DFT results

compound, space group, system, method, result, measured
cubic LiI, -, +2% [001] uniaxial strain, DFT (PBE), lowest ω_opt(Γ) (< 0 if imaginary) 42.03 cm⁻¹, -
PtS, "P42/mmc, tetragonal", +1.5% [001] uniaxial strain, r2SCAN meta-GGA, average transverse strain -0.695 %, -
antifluorite Na2Se, -, -, RPBE, average volume per atom 28 Å³/atom, volume 26.31 Å³/atom (diffraction)
Y3ScSb4, "Pm-3m, cubic", -, DFT (PBEsol), formation energy per atom -1.1 eV/atom, -
rock-salt ScAs, Fm-3m, -2.4% biaxial strain in the (001) plane, DFT (PBEsol), ρλ product along [001] 36.47 10⁻¹⁶ Ω m²; strain-induced change in total energy 18.41 meV atom⁻¹; mean biaxial stress (tension positive) -6.575 GPa, -
double perovskite Ba2ZnWO6, -, under 2 GPa pressure, DFT (PBEsol), average volume per atom 13 Å³/atom, Ba2ZnWO6 (Fm-3m) at ambient pressure: volume 13.37 Å³/atom (diffraction)
CuGaSe2, "R-3m, rhombohedral", -, MACE-MPA-0 (machine-learned potential), average volume per atom 23 Å³/atom, "CuGaSe2 (I-42d): volume 21.76 Å³/atom (293 K, diffraction)"
bcc W, -, "biaxial ε_∥ = -1%, (001) plane", DFT (PBEsol), volumetric mass density 19.71 g/cm3; ⟨d_NN⟩ 2.720 angstrom; min. W–1NN distance 2.720 angstrom; first-shell W bond distance (max.) 2.720 angstrom; strain component in the direction normal to (001) 0.815 %, "unstrained W (bcc, Im-3m): density 19.25 g/cm³ (293 K, X-ray diffraction)"